First-principles data

scandium tantalate (Cmc21, No. 36) by DFT-PBEsol => a-axis length 3.718 Å, unit cell dimension b 15.68 Å, cell parameter along the c axis 5.193 Å, ρ 6.359 g/cm³, average nearest-neighbor distance ⟨d_NN⟩ 1.955 Å
Sr2HfTiO6 (Pmm2, No. 25) by DFT-PBEsol => effective mass of electrons 1.50 m_0
PbGeC2 (P-4m2, No. 115), under uniaxial strain of +2% in the [110] direction by DFT-r2SCAN => mean atomic volume 15 A^3/atom
corundum-type indium oxide (R-3c, No. 167) by DFT-r2SCAN => calculated direct band gap 1.638 eV [lab value: In2O3 (cubic, Ia-3): band gap = 2.8 eV]
rutile ruthenium dioxide, under 9 GPa by WC => lowest zone-center optical phonon frequency (negative if imaginary) 146.3 cm⁻¹
NiAg (P63/mmc, No. 194) by MACE-MPA-0 (machine-learned potential) => elastic tensor component C44 35.07 GPa, Poisson's ratio (Voigt–Reuss–Hill average) 0.331, polycrystalline longitudinal elastic wave velocity v_l 4.355 km/s, transverse sound velocity v_t of the polycrystalline aggregate 2.187 km/s, Θ_D (elastic) 298.9 K
SnGeS2Se2, nanosheet, uniaxial Δa/a_0 = +2%, with a the shortest lattice vector by WC => ionization energy 6.0 eV
TaWC (P3m1, No. 156) by DFT-PBE => enthalpy of formation -0.4 eV/atom
Pb2CdSSe2 (Immm, No. 71) by MACE-MPA-0 (machine-learned potential) => polycrystalline shear modulus in the Voigt-Reuss-Hill approximation 20.94 GPa, polycrystalline Young's modulus (Hill) 54.71 GPa, Poisson's ratio (Voigt–Reuss–Hill average) 0.306, polycrystalline longitudinal elastic wave velocity v_l 3.206 km/s, transverse sound velocity v_t of the polycrystalline aggregate 1.694 km/s, Θ_D (elastic) 187.5 K
MnZnO2 (P3m1, No. 156), under uniaxial strain of -0.8% in the [1-100] direction by DFT-PBEsol (remark: not the ground state) => net spin moment 1.2 Bohr magnetons per atom
Pb2ZrSnO6 (Amm2, No. 38) by PET-OMAD-S+D3(BJ) (machine-learned potential) => mean atomic volume 14 A^3/atom
LaYAlScO6 (R3) by PW91 => calculated direct band gap 4.221 eV
hafnium silicate (Cmmm, No. 65), under 1.5 GPa by DFT-PBEsol => lowest zone-center optical phonon frequency (negative if imaginary) 136.9 cm⁻¹, average high-frequency dielectric constant 4.313 [lab value: HfSiO4 (phase not stated) at ambient pressure: electronic permittivity = 3.8]
Sr2Zr2Ir4Ga (C2/m) by WC (remark: doubtful: it includes the strain energy of another functional's geometry) => enthalpy of formation -0.4 eV/atom
O'3-NaNiO2 (C2/m), -1.2% biaxial strain in the (001) plane by DFT-r2SCAN => a-axis length 5.261 Å, unit cell dimension b 2.794 Å, cell parameter along the c axis 5.561 Å, ρ 4.924 g/cm³, average nearest-neighbor distance ⟨d_NN⟩ 1.993 Å, d_min(O–first shell) 1.892 Å [lab value: NaNiO2 (C2/m): a = 5.321, b = 2.844, c = 5.582 Å (powder diffraction, on the paper's own axes); unstrained NaNiO2 (monoclinic low-temperature form, C2/m): density = 4.72 g/cm³]
Mo6GaSb (Pm-3) by PET-OMAD-S (machine-learned potential) => lowest zone-center optical phonon frequency (negative if imaginary) 131.9 cm⁻¹